First-principles data

We ran LDA on Fe₃SeTe₂ (space group P4mm) (uniaxially strained by +3% along [100]) and found that its net spin moment is 1.00 Bohr magnetons per atom.
When WTaSe2Te2 (space group P3m1) (at 8 GPa) is calculated with rev-vdW-DF2, the unit-cell edge length a is 3.388 Å, the lattice parameter c is 12.63 Å, the crystallographic density Dx is 10.29 g/cm³, the avg. NN distance rNN is 2.609 Å, the shortest Se nearest-neighbour distance is 2.536 Å and the longest Se bond length in the first coordination shell is 2.561 Å.
We ran PBE+D3(BJ) on TaReS2Se2 (space group R3m) and found that its mean atomic volume is 18.7 Å^3/atom.
When MgZn₂O₃ (space group Cmc2₁) (+1.5% biaxial strain parallel to (001)) is calculated with LDA, the electron effective mass is 0.23 m0.
We ran Stillinger-Weber (force field) on gallium mononitride (GaN) (+2% (0001) biaxial strain, out-of-plane dimension fixed) and found that its strain energy is 13.85 meV atom⁻¹ and its average of the two in-plane principal stresses (tension taken as positive) is 9.354 GPa.
When Co₃Fe₅ (space group Cmm2) (12 GPa) is calculated with PET-OMat-S (machine-learned potential), the mean atomic volume is 10.2 Å^3/atom.
When InBPAs (space group P3m1) is calculated with PET-MAD-S 1.6 (machine-learned potential), the B0 is 83 GPa.
We ran PBEsol on ScGaO₃ (space group R32) (ordered R32 structure with 12% unlike-atom pairs) and found that its crystallographic density Dx is 5.070 g/cm³, its avg. NN distance rNN is 1.979 Å, its unit-cell edge length a is 5.170 Å and its lattice parameter c is 27.62 Å.
When anti-Ruddlesden–Popper Ba₄As₂O (+2.4% biaxial strain parallel to (100)) is calculated with HSE06@PBE, the calculated electronic band gap is 1.25 eV.
We ran r2SCAN on LuYZrTa (space group Pmm2) (-0.75% biaxial strain parallel to (001)) and found that its longest Y bond length in the first coordination shell is 3.475 Å and its out-of-plane strain normal to (001) is 0.679 %.
When GeSi₃O₈ (space group P3) is calculated with PBE, the electron effective mass is 0.64 m0.
When Pt₂GeSi (space group P2₁) is calculated with r2SCAN, the density of states within about 0.2 eV of the Fermi energy is 0.210 states/eV per atom.
When Y₃Mn₂Tl₄Ga₅ (space group Immm) is calculated with PBE, the formation energy per atom is -0.17 eV per atom.
When 2H-tungsten(IV) selenide is calculated with WC (remark: doubtful: it includes the strain energy of another functional's geometry), the formation energy per atom is -0.59 eV per atom. When WSe2 (P63/mmc) is measured, the formation enthalpy is -185.3 kJ/mol (298 K).
We ran PET-OMat-S (machine-learned potential) on Ga₂AlAs₃ (space group Imm2) (-0.8% biaxial strain parallel to (001)) and found that its strain energy is 1.017 meV atom⁻¹ and its average of the two in-plane principal stresses (tension taken as positive) is -0.856 GPa.
When vacancy-ordered double perovskite cesium hexaiodohafnate is calculated with r2SCAN, the mean atomic volume is 45.7 Å^3/atom. When it is measured, the volume is 43.46 Å³/atom (diffraction).
When HfCrC₂ (space group P4/mmm) is calculated with WC (remark: not the ground state), the net spin moment is 0.41 Bohr magnetons per atom.
When TaVSe₅ (space group I4mm) (4 GPa) is calculated with PBEsol, the density of states within about 0.2 eV of the Fermi energy is 0.614 states/eV per atom.
When LaSnAlTiO₆ (space group F4̄3m) (uniaxially strained by -3.6% along [001]) is calculated with PBE, the electron effective mass is 1.10 m0.
When LiNO₂ (space group Imm2) is calculated with MACE-MPA-0+D3(BJ) (machine-learned potential), the mean atomic volume is 10.3 Å^3/atom.
We ran r²SCAN+D3(BJ) on BiSbSeTe2 (space group C2/m) (+1.6% biaxial strain in the (100) plane) and found that its unit-cell edge length a is 20.20 Å, its b lattice parameter is 4.316 Å, its lattice parameter c is 7.488 Å, its crystallographic density Dx is 6.818 g/cm³, its avg. NN distance rNN is 3.009 Å and its shortest Sb nearest-neighbour distance is 2.965 Å.
We ran PBE on SrRuO3 (space group Imma) (-0.75% biaxial strain in the (001) plane) and found that its unit-cell edge length a is 5.526 Å, its b lattice parameter is 7.817 Å, its lattice parameter c is 5.697 Å, its crystallographic density Dx is 6.389 g/cm³, its avg. NN distance rNN is 2.095 Å and its shortest Ru nearest-neighbour distance is 1.994 Å. When unstrained SrRuO3 (orthorhombic, Pnma) is measured, the density is 6.484 g/cm³.
We ran LDA on Mg₃ZnSe₄ (space group P4/mmm) and found that its GH is 47.30 GPa, its Young's modulus (Voigt–Reuss–Hill average) is 116.8 GPa, its elastic stiffness c11 is 136.8 GPa, its elastic stiffness c12 is 42.51 GPa and its elastic stiffness c13 is 40.89 GPa.
When a 2D sheet of In₅GaS₆ (constrained to the In₅GaSe₆ lattice) is calculated with r2SCAN, the calculated electronic band gap is 1.46 eV.
We ran r²SCAN+D3(BJ) on SbGaP₂ (space group P4̄m2) and found that its density of states within about 0.2 eV of the Fermi energy is 0.414 states/eV per atom and its average Fermi velocity is 5.379 10⁵ m/s.
We ran PBE+U on EuCu₁₀P₄ (space group C2/m) and found that its net spin moment is 0.47 Bohr magnetons per atom.
When ScGa₂AlN₄ (space group P4̄2m) is calculated with PBE, the reciprocal of the direction-averaged inverse hole effective mass is 1.681 m0, the GH is 74.70 GPa, the Young's modulus (Voigt–Reuss–Hill average) is 194.6 GPa, the elastic stiffness c11 is 227.4 GPa and the elastic stiffness c12 is 136.4 GPa.
When orthorhombic zinc silicon nitride (+1% biaxial strain parallel to (010)) is calculated with PET-MAD-S 1.6 (machine-learned potential), the strain energy is 2.666 meV atom⁻¹ and the average of the two in-plane principal stresses (tension taken as positive) is 4.054 GPa.
When disodium telluride (Na₂Te) (space group Pnma) is calculated with PBE, the mean atomic volume is 30.0 Å^3/atom. Experiment gives Na2Te (Fm-3m) a volume of 32.42 Å³/atom (diffraction).
When Hf₂CN (space group R3̄m) (-1% biaxial strain parallel to (0001)) is calculated with PET-MAD-S 1.6 (machine-learned potential), the strain energy is 3.496 meV atom⁻¹ and the average of the two in-plane principal stresses (tension taken as positive) is -4.705 GPa.
When NbHfCN (space group R3m) (constrained to the VHfCN lattice) is calculated with PBEsol, the calculated electronic band gap is 0.00 eV.
We ran PBEsol on Hf₃ZrO₈ (space group P4̄2m) (+2% biaxial strain parallel to (001)) (remark: without LO-TO splitting) and found that its maximum zone-center phonon frequency (no LO-TO splitting) is 685 cm^-1.